Simulation summary

vdW-DF-cx gives rhombohedral KHgN₃O₆ [#146] an average volume per atom of 14.4 Å³ per atom.
HISS predicts that triclinic AlAsSSe₃ [#1] has an average volume per atom of 26.9 Å³ per atom.
rev-vdW-DF2 gives trigonal Ac₂SiI₂ [#164] (+1% biaxial strain in the (0001) plane) an average volume per atom of 41.2 Å³ per atom.
DFT-r2SCAN predicts that tetragonal SrPtGa₂Si [#107] (at 10 GPa) has an average volume per atom of 18.0 Å³ per atom.
DFT-HSE06 gives tetragonal Na₂AlBO₄ [#82] an average volume per atom of 10.3 Å³ per atom.
DFT (LDA) predicts that triclinic C₆H₁₂N₂S₄ [#2] (at 4 GPa) has an average volume per atom of 8.4 Å³ per atom.
DFT-PBEsol predicts that hexagonal Mn₃Sn [#194] has an average volume per atom of 13.2 Å³ per atom.
r²SCAN+D3(BJ) gives monoclinic C₃ClN [#11] (at 4.5 GPa) an average volume per atom of 13.7 Å³ per atom.
PET-MAD-S 1.6 (machine-learned potential) gives Si-I an average volume per atom of 20.2 Å³ per atom. As measured, it has a volume of 20.02 Å³/atom (300 K, diffraction).
HSE06+D3(BJ) gives triclinic C₁₂H₁₆Cl₂AuN₄O₂ [#2] an average volume per atom of 10.2 Å³ per atom.
DFT-PBEsol predicts that rhombohedral MoB₃ [#166] has an average volume per atom of 9.0 Å³ per atom.
SOGGA predicts that tetragonal Cu₂InGaSe₄ [#82] has an average volume per atom of 23.6 Å³ per atom.
PET-MAD-S 1.6 (machine-learned potential) predicts that Hf3Ta2WN6 [P3m1] has an average volume per atom of 10.9 Å³ per atom.
rev-vdW-DF2 predicts that orthorhombic N [#71] has an average volume per atom of 20.7 Å³ per atom.
PET-MAD-S 1.6 (machine-learned potential) predicts that tetragonal BaAgCuBi₂ [#129] has an average volume per atom of 27.2 Å³ per atom.
DFT-PBEsol gives MgTe [F-43m] (at 4.5 GPa) an average volume per atom of 30.2 Å³ per atom. Experiment gives MgTe (P63mc) at ambient pressure a volume of 33.00 Å³/atom (diffraction).